First-principles data

formula & space group & case & method & calculated band gap E$_{g}$ [eV] & expt. \\
\hline
černýite (Cu$_{2}$CdSnS$_{4}$) & - & biaxial ε$_{∥}$ = -1.2%, (001) plane & r2SCAN & 0.34 & unstrained Cu2CdSnS4 (tetragonal, I-42m): band gap = 1.39 eV \\
Sn$_{3}$S$_{2}$Se$_{4}$ & P3m1 & +0.75% uniaxial deformation along [1$\bar{1}$00] & r2SCAN+D3(BJ) & 0.93 & - \\
3C-GaP & - & - & WC & 1.40 & band gap = 2.26 eV (approximate) \\
YIn2N3 & Immm & +1.6% biaxial strain in the (001) plane, other dimensions held & HSE06@PBE & 0.93 & - \\
PtO$_{2}$ & - & nanosheet & r2SCAN & 2.02 & - \\
HfGeSi$_{4}$N$_{8}$ & Pm & biaxial ε$_{∥}$ = -1.2%, (001) plane & PBE & 2.78 & - \\
TiMoSSe$_{3}$ & P3m1 & biaxial ε$_{∥}$ = -3%, (0001) plane & PBE+D3(BJ) & 0.00 & - \\
Ba$_{3}$CdF$_{8}$ & Pm & under uniaxial strain of +2.4% in the [100] direction, other dimensions fixed & PBEsol & 4.63 & - \\
CdSnO$_{3}$ & C2/m & +2.4% equibiaxial strain in (100), other strain components zero & HSE06@PBE & 2.16 & unstrained CdSnO3 (Pnma): band gap = 3.0 eV (powder) \\
ordered Ga$_{0.5}$Al$_{0.5}$P$_{0.5}$Sb$_{0.5}$ & R3m & - & HSE06 & 0.99 & - \\
GeSi$_{2}$C$_{2}$ & R3m & - & LDA & 0.00 & - \\
Rh$_{2}$Ni$_{3}$Al$_{10}$ & P4/mmm & +4.5% equibiaxial strain in (001), other strain components zero & r2SCAN & 0.00 & - \\